DFT results

r2SCAN meta-GGA gives FePO4 (I41/a) (at 6 GPa) a volume of 8.9 Å³/atom. When FePO4 (P3121) at ambient pressure is measured, the volume is 13.62 Å³/atom (173 K, diffraction). GGA-PBEsol predicts that Cd₄SnSe₂Te₃ (R3m, rhombohedral) has a density of 7.141 g/cm³, a mean distance to the nearest neighbour of 2.919 Å, a lattice constant a of 4.175 Å, a lattice constant c of 51.24 Å and a mean distance from the Cd site to its 6 nearest neighbours of 2.930 Å. r2SCAN meta-GGA gives SnCdMg₄S₆ (P2/m, monoclinic) (at the lattice parameters of Mg₄CdZnS₆) a hole mass (harmonic mean over directions) of 0.543 m_e. r2SCAN meta-GGA predicts that HgCu₂GeSe₂Te₂ (Fmm2, orthorhombic) has a volume of 25.9 Å³/atom. rev-vdW-DF2 gives CdClI (P2₁/m, monoclinic) a volume of 31.6 Å³/atom. r2SCAN meta-GGA gives InCd₂AgS₄ (I-42m, tetragonal) an elastic Debye temperature of 209.7 K. GGA-PBEsol gives SnAg₄SiS₆ (Cm, monoclinic) (shear strain of +4.5% between the [100] and [010] directions) a density of states within about 0.4 eV of the Fermi level of 0.127 states/eV per atom, an energy relative to the unstrained cell of 2.505 meV/atom and a shear stress of 0.808 GPa. rSCAN gives Al₄In₂N₃As₃ (P3m1, trigonal) (shear strain of +3% between the [0001] and [1-100] directions) a density of states within about 0.4 eV of the Fermi level of 0.071 states/eV per atom. r2SCAN meta-GGA predicts that Sn2Zn4SSe5 (Cm) has a volume of 25.6 Å³/atom. r2SCAN meta-GGA gives ThCr2Si2-type BaPd2As2 (I4/mmm) (at 3 GPa) (remark: without LO-TO splitting) a top optical phonon of 181 cm-1. HSE12s gives C16H10CdN4O2 (P-1) (remark: doubtful) a mean electron mass of 6.67 m_e. GGA-PBEsol predicts that Fe3Pt2PdNi6 (Pmm2) (at 10 GPa) has a lattice constant a of 3.566 Å, a lattice constant b of 3.600 Å, a lattice constant c of 10.68 Å, a density of 12.31 g/cm³, a mean distance to the nearest neighbour of 2.482 Å and a shortest distance from Pt to its first shell of neighbours of 2.520 Å. r2SCAN+rVV10 gives Ni₆Ti₇ (R-3m, rhombohedral) (-0.75% (0001) biaxial strain) a density of states within about 0.4 eV of the Fermi level of 1.125 states/eV per atom, an energy relative to the unstrained cell of 1.348 meV/atom and a mean in-plane stress, positive in tension of -2.404 GPa. rev-vdW-DF2 predicts that SnBiPS₆ (R3, rhombohedral) (+1.5% (0001) biaxial strain) has an energy relative to the unstrained cell of 3.227 meV/atom and a mean in-plane stress, positive in tension of 1.594 GPa. HSE06 hybrid DFT gives Sn3Ge2Si7 (P3m1) a theoretical smallest direct gap of 0.741 eV. GFN1-xTB (tight binding) gives MoPt₂S₄Se₂ (P-6m2, hexagonal) (remark: doubtful: this method may have relaxed the cell to another structure than the given one) a volume of 17.2 Å³/atom. r2SCAN meta-GGA predicts that IrCo2CuGa4 (R-3m) has a density of 10.80 g/cm³, a mean distance to the nearest neighbour of 2.508 Å, a lattice constant a of 4.140 Å, a lattice constant c of 20.27 Å and a mean distance from the Cu site to its 8 nearest neighbours of 2.514 Å. PET-OMat-S (machine-learned potential) gives ZnCa (Pm-3m, cubic) a volume of 25.1 Å³/atom. GGA-PBEsol gives Ca2Cu3As (R-3m) a volume of 17.1 Å³/atom. HSE06 hybrid DFT gives CoCa₈ (Fm-3m, cubic) (+1.5% strain along the [110] axis, no transverse cell relaxation) a theoretical band gap of 0.00 eV. r2SCANh gives Mo₂W₂SeTe₇ (P3m1, trigonal) (uniaxial [1-100] strain of +2%) a theoretical smallest direct gap of 0.916 eV. HLE16 gives Ga4AlAsSb4 (Imm2) (remark: doubtful: the gap is so narrow that the bands may be inverted) a mean electron mass of 0.02 m_e. r2SCAN+D3(BJ) gives C6H4F4Br2P2 (P-1) a hole mass (harmonic mean over directions) of 2.458 m_e. r2SCAN meta-GGA predicts that NiCoIr₂Cr₂ (Pm, monoclinic) has a density of states within about 0.2 eV of the Fermi level of 0.935 states/eV per atom. PET-MAD-S 1.6 (machine-learned potential) predicts that AgLiC₂N₂ (R-3m, rhombohedral) has an energy of formation of -0.05 eV/atom. r2SCAN+SOC predicts that InPt₅Ge (P4/mmm, tetragonal) (+0.75% (001) biaxial strain) has a density of states within about 0.2 eV of the Fermi level of 0.481 states/eV per atom. PET-OMAD-S (machine-learned potential) predicts that Cu₂CaO₃ (Pmmn, orthorhombic) (uniaxial [100] strain of +3%) has an energy relative to the unstrained cell of 4.632 meV/atom and a uniaxial stress, positive in tension of 4.058 GPa. r2SCAN+D3(BJ) gives Sn₂MgCaP₄ (I-4, tetragonal) (remark: doubtful: it includes the strain energy of another functional's geometry) an energy of formation of -0.47 eV/atom. rVV10 predicts that C₁₀H₈Cl₂CuI₂N₂ (P-1, triclinic) has an energy of formation of -0.15 eV/atom. GGA-PBEsol gives LaPd4Ag (F-43m) an energy of formation of -0.52 eV/atom. r2SCAN meta-GGA gives SnRhSrBa (R3m, rhombohedral) (remark: doubtful) a lattice constant c of 26.04 Å. r2SCAN meta-GGA predicts that BiScY₂S₆ (C2/m, monoclinic) (at the lattice parameters of Y₂LuScS₆) has a hole mass (harmonic mean over directions) of 0.815 m_e.